First-principles data

1. 2H β-gallium selenide, 2D slab, 1 layer thick: PBEsol+D3(BJ) calculated lowest direct bandgap 2.416 eV [measured: bulk GaSe (P63/mmc): smallest direct gap 1.97 eV (powder, diffuse reflectance)]
2. ordered Sc0.5Al0.5N(010) (space group Pmmn), 6.5 Å thin film: PBEsol ⟨d_NN⟩ 2.076 Å, film thickness measured between the outermost atomic centers 4.399 Å, shortest nearest-neighbor distance 2.007 Å
3. Mo2SeTe3 (space group P21/m), neutral Te vacancy (site 3 of 3), 24-atom cell: r2SCAN+D3(BJ) average outward relaxation of the first-neighbor shell around the defect 0.095 Å, largest atomic shift in the host crystal 0.136 Å
4. fluorite-type cobalt disilicide, neutral Va_Si center, 24-site supercell: BLYP D(E) averaged from about 0.4 eV below to about 0.4 eV above E_F 0.434 states/eV per atom